Al3InZn2O8 (R-3m, #166), 12 GPa; PET-MAD-S 1.6 (machine-learned potential); mean atomic volume: 9.6 Å³/atom
NaGe5 (P-42_1m, #113), +2% uniaxial deformation along [110], cell otherwise fixed; r2SCAN (remark: doubtful); strain energy: 3.366 meV atom⁻¹
TiAlPbLaO6 (P4_2/mmc, #131), (001) plane strained biaxially by -2%; PBEsol; hole conductivity effective mass (directional harmonic mean): 0.733 mₑ; strain energy: 11.13 meV atom⁻¹; avg. in-plane stress (+ = tension): -7.859 GPa
NaYAsBr (R3m), at 4 GPa; PET-OMAD-S (machine-learned potential); minimum optical phonon frequency ω_min at the Γ point (imaginary modes negative): 98.29 cm-1
Nb4VN5 (I4/m); LDA (remark: doubtful: it includes the strain energy of another functional's geometry); heat of formation: -1.60 eV/atom
MoWTe4 (P-6m2, #187); GW (G₀W₀@PBE); calculated bandgap energy: 1.09 eV
InBaP (I4_1md, #109); PBEsol; heat of formation: -0.60 eV/atom
spinel zinc rhodate; SevenNet-l3i5 (machine-learned potential); mean atomic volume: 11.6 Å³/atom [observed: volume 11.12 Å³/atom (diffraction)]
TiWC2 (Pmm2, #25); LDA (remark: doubtful: it includes the strain energy of another functional's geometry); heat of formation: -0.19 eV/atom
ZrHf3O8 (P-4m2, #115); HSE06@PBE; calculated bandgap energy: 6.41 eV
NiCuSn2 (P-3m1), on the lattice of AuCuSn2; PBEsol; mean nearest-neighbour distance: 2.665 Å; average nearest-neighbor distance at the 8-coordinate Ni site: 2.689 Å
InSc2YN4 (I-4m2, #119), +2.25% biaxial (001) strain at constant perpendicular cell length; PBEsol; avg. in-plane stress (+ = tension): 8.699 GPa
LuAgO2 (I4_1/amd, #141); SevenNet-0 (machine-learned potential); mean atomic volume: 13.8 Å³/atom
GeSi5N8 (I-4), +1.5% biaxial strain in the (100) plane; HSE06@PBE; calculated bandgap energy: 5.08 eV
Sn2TiS3Se3, 2D sheet; PET-MAD-S 1.6+D3(BJ) (machine-learned potential); heat of formation: -0.72 eV/atom
In3Cu7 (C2, #5), -1% axial strain in the [010] direction; PBE; calculated bandgap energy: 0.00 eV